Calculated properties

YW₆P₄Cl₄ [P1̄], -1.6% uniaxial strain along [010] by GGA-PBE => V/N 18.6 Å³/atom
CrMnSb₂ [P3̄m1] by PET-OMat-S (machine-learned potential) => V/N 20.5 Å³/atom
PbSiCSn [Pmm2] by rev-vdW-DF2 => V/N 22.7 Å³/atom
LiZnVS₄ [I4̄], at 0.5 GPa by GGA-PBE => V/N 22.6 Å³/atom
NbAs [I4₁md] by GGA-PBE => V/N 17.7 Å³/atom [measured: volume 17.39 Å³/atom (diffraction)]
YSc₂GaN₄ [I4/mmm] by GGA-PBEsol => V/N 11.7 Å³/atom
Hf₃Ta₂Al₃ [P6₃/mcm] by GGA-PBEsol => V/N 18.4 Å³/atom
BaPtAs [P213] by PET-OMAD-S (machine-learned potential) => V/N 25.2 Å³/atom
Ti₁₁VO₂₄ [Pmm2] by GGA-PBE => V/N 12.9 Å³/atom
CSi3 [P-4m2] by RPBE => V/N 15.2 Å³/atom
W₃Mo₄ [Fmmm], -1.6% biaxial strain in the (001) plane by GGA-PBE => V/N 15.7 Å³/atom
Gd₂CuS₄ [I4/mmm] by SevenNet-0 (machine-learned potential) => V/N 20.7 Å³/atom
PbCdSSe [R3m], +1% uniaxial strain along [0001] by GGA-PBEsol => V/N 23.9 Å³/atom
InGaAlSb₃ [P3m1], +1% biaxial strain in the (0001) plane by PET-OMat-S (machine-learned potential) => V/N 32.7 Å³/atom
Fe₃Sn [Fm3̄m] by GGA-PBE => V/N 13.6 Å³/atom [measured: Fe3Sn (P63/mmc): volume 13.98 Å³/atom (diffraction)]
Ag₃Sb [P6̄m2], -2% biaxial strain in the (0001) plane by vdW-DF2 => V/N 23.2 Å³/atom [measured: unstrained Ag3Sb (Pmm2): volume 18.93 Å³/atom (diffraction)]
Pb2SnTiO6 [R3m], -2% biaxial strain in the (0001) plane by GGA-PBE => V/N 13.2 Å³/atom
KYAl₂Sb₂ [Pmm2], at 3 GPa by PET-MAD-S 1.6 (machine-learned potential) => V/N 26.9 Å³/atom
Pb2MgS2Se [P-3m1] by GGA-PBEsol => V/N 23.8 Å³/atom
Sr₂ScNbO₆ [I4/m] by GGA-PBEsol => V/N 12.9 Å³/atom
6H-SiC [P6₃mc], +4.5% biaxial strain in the (0001) plane by PET-OMAD-S+D3(BJ) (machine-learned potential) => V/N 11.0 Å³/atom [measured: unstrained SiC (6-layer polytype, P63mc): volume 10.36 Å³/atom (diffraction)]
ordered Hf₀.₅Ti₀.₅GeSi [C2], -1.6% uniaxial strain along [001] by GGA-PBE => V/N 16.0 Å³/atom
ordered Si₀.₅Ge₀.₅ [P6₃/mmc] by r²SCAN => V/N 17.8 Å³/atom
TiWO₅ [I4mm], at 6 GPa by vdW-DF-cx => V/N 16.7 Å³/atom
Al₄NPAs₂ [Cm], +3% biaxial strain in the (001) plane by GGA-PBEsol => V/N 19.1 Å³/atom
LuAlZrO5 [Amm2], at 6 GPa by GGA-PBEsol => V/N 12.6 Å³/atom
In₃PAs₂ [P3m1] by DFT-LDA => V/N 26.7 Å³/atom
ordered Hf₀.₂Zr₀.₈O₂ [R3̄m] by r²SCAN => V/N 10.9 Å³/atom
Zr₂CN [Pmmn] by GGA-PBEsol => V/N 12.3 Å³/atom
ordered Ga₀.₅Al₀.₅P [R3m] by PBE+D3(BJ) => V/N 20.3 Å³/atom
ordered Zn₀.₅Cd₀.₅Se₀.₅Te₀.₅ [Pmm2], +1% uniaxial strain along [010] by Stillinger-Weber (force field) => V/N 28.1 Å³/atom
trigonal Te [P3₁21], +1.6% biaxial strain in the (0001) plane by PBE+D3 => V/N 34.1 Å³/atom [measured: unstrained Te (P3121): volume 33.99 Å³/atom (diffraction)]